Computed values

Compound  Symmetry  Functional  Remark  ΔEf [eV per atom]  expt.
GaAlBAs3  Imm2, No. 44  RPA@r2SCAN  -  -0.2  -
InGaAl3Sb5  Imm2  DFT (PBEsol)  -  -0.1  -
Ru3Al5  I4mm  PET-OMAD-S (machine-learned potential)  -  -0.4  -
La3AlO  Pm-3m  DFT (PBEsol)  -  -1.4  -
CsRb3AuBr3  Amm2, No. 38  optB86b-vdW  doubtful: it includes the strain energy of another functional's geometry  -1.6  -
PdIn  P63/mmc, No. 194  RPA@r2SCAN  -  -0.5  PdIn (Pm-3m): formation enthalpy = -122.8 kJ/mol, or -0.6364 eV/atom (powder, 320 K, liquid-tin solution calorimetry)
CdSb2S4  C2/m, No. 12  r2SCAN+D3(BJ)  -  -0.5  -
Rb2CaF4  I4/mmm, No. 139  r2SCAN+D3(BJ)  -  -3.5  -